In experiments on unstrained Ir3Nb (Pm-3m), the volume is 14.72 Å³/atom (diffraction). Calculations on Ir₃Nb (Pm3̄m, cubic) (+3% [110] uniaxial strain) with HSE06 yield a cell volume per atom of 15 A^3/atom.
Calculations on C₄Ta₃Zr (Cmmm, orthorhombic) with LAK yield a density of states within about 0.2 eV of the Fermi energy of 0.277 states/eV per atom.
Experimentally, unstrained MgWO4 (P2/c) has a volume of 11.00 Å³/atom (diffraction). Calculations on wolframite-type MgWO4 (P2/c) (-2% biaxial strain in the (001) plane) with HSE06 yield a cell volume per atom of 11 A^3/atom.
Calculations on AlKS₂ (C2/c, monoclinic) with PBEsol+SOC yield a theoretical bandgap energy of 3.3 eV.
Calculations on AsClSe (P6₃mc, hexagonal) with rev-vdW-DF2 yield a cell volume per atom of 24 A^3/atom.
Calculations on AgAl₄Cu₂ (Cmmm, orthorhombic) with PET-OMat-S (machine-learned potential) yield a K0 of 94 GPa.
With PBEsol, we obtain for Be₂Cd₂HgSe₅ (R3m, rhombohedral) a directionally averaged hole effective mass (harmonic mean) of 0.223 m₀, a Voigt–Reuss–Hill shear modulus of 20.15 GPa, an isotropic Young's modulus in the Voigt–Reuss–Hill (VRH) scheme of 54.01 GPa, an elastic modulus C11 of 74.49 GPa and an elastic modulus C12 of 40.10 GPa.
Calculations on Co3Ni (Pm-3m) (at 1.5 GPa) with PBEsol+DMFT yield a max. long-lived d moment (PM state) of 0.925 Bohr magnetons, a max. instantaneous d moment of 1.652 Bohr magnetons and a quasiparticle mass enhancement of 2.539.
With PBEsol, we obtain for PdGe (palladium monogermanide) (P4/nmm, tetragonal) a formation enthalpy of -0.5 eV/atom.
Calculations on F₂Mn₂OSr₂Te₂ (I4/mmm, tetragonal) (-1.5% [110] uniaxial strain) with HSE06 yield a theoretical minimum direct band gap of 2.715 eV, a highest spin moment of any atom of 4.250 Bohr magnetons, a strain energy Es of 1.424 meV atom⁻¹ and an applied uniaxial stress (σ > 0 for tension) of -1.500 GPa.
Calculations on Mg2SiGeP4 (I-4) with HSE06 yield a theoretical bandgap energy of 2.1 eV.
With PBEsol, we obtain for Co3NiAl8 (Pm-3m) a K0 of 124 GPa.